Computed values

RuNiAgAl2 in I4mm, Cd substituting for Ag, 1 in 5 by DFT (PBE) → DOS near E$_{F}$ (about ±0.4 eV) 0.388 states/eV per atom
(110) zinc-blende gallium arsenide surface in F$\bar{4}$3m, no. 216, d$_{slab}$ = 16.3 Å by PBE+D3(BJ) → ionization potential (IP) 4.75 eV; vs experiment: ionisation energy 5.5 eV (zinc blende, single crystal, (110) face, cleaved in UHV)
vacancy-ordered double perovskite Rb2SnCl6 in Fm-3m by DFT (PBE) (remark: doubtful: it includes the strain energy of another functional's geometry) → formation energy per atom -1.51 eV atom⁻¹; vs experiment: formation enthalpy -1529 kJ/mol (powder, 298 K, solution calorimetry)
MgZnO$_{2}$ in R3m, no. 160, neutral interstitial Li (Li$_\text{i}$), +3% equibiaxial strain in (0001) ∥ cubic {111}, supercell size: 28 atoms, pure elemental reservoirs by AM05 (remark: doubtful: it includes the strain energy of another functional's geometry) → formation energy -0.22 eV
V2TaMoC4 in C2/m, neutral C vacancy (next to 1 Mo, 2 Ta and 3 V), 32-atom cell, from the pure elements by DFT (PBEsol) → formation energy -0.26 eV
SbGaSe$_{2}$Te in R3m, no. 160, Pb substitutional on Sb (PbSb), 1 out of 7 by PBE+D3(BJ) → DOS near E$_{F}$ (about ±0.4 eV) 0.185 states/eV per atom
GaAlN2 in P3m1 by DFT (PBE) → cell parameter a 3.171 Å, lattice constant c 5.143 Å
MnBi$_{2}$Te$_{4}$ in R$\bar{3}$m, no. 166, isolated sheet, 1-layer-thick film by DFT-LDA → conduction band minimum below the vacuum level 4.18 eV